Computed values

[r2SCAN+U] NaMo2O4 (P2/m), element: Li: mean binding energy of lithium in the interstices = 2.62 eV atom⁻¹, average Li intercalation voltage = 2.62 V, volume expansion upon Li insertion = -6.2 %, number of Li atoms inserted per formula unit = 1, energy above the convex hull of competing phases when fully loaded with lithium = 15 meV/atom
[GGA-PBE] La2CdMnO6 (P21/c): volume per atom = 13 Å³ per atom
[r2SCAN+U] MgNiO(OH)F (P3m1): ΔEf = -2.2 eV atom⁻¹
[HSEsol] TlGeBr3 (Pm-3m): ΔEf = -0.7 eV atom⁻¹
[r2SCAN0] Cs2AgAlF6 (Fm-3m): calculated E_gap = 6.9 eV
[r2SCAN meta-GGA] LuScIrZn (P4/nmm): volume per atom = 18 Å³ per atom
[r2SCAN meta-GGA] cubic Cs3AlF6: theoretical density = 4.51 g/cm³, cohesive energy = 4.50 eV atom⁻¹
[r2SCAN meta-GGA] YCl3 (P63/m): ΔEf = -2.6 eV atom⁻¹; vs measured: YCl3 (C2/m): formation enthalpy -2.591 eV/atom (298 K, evaluated from experimental literature data)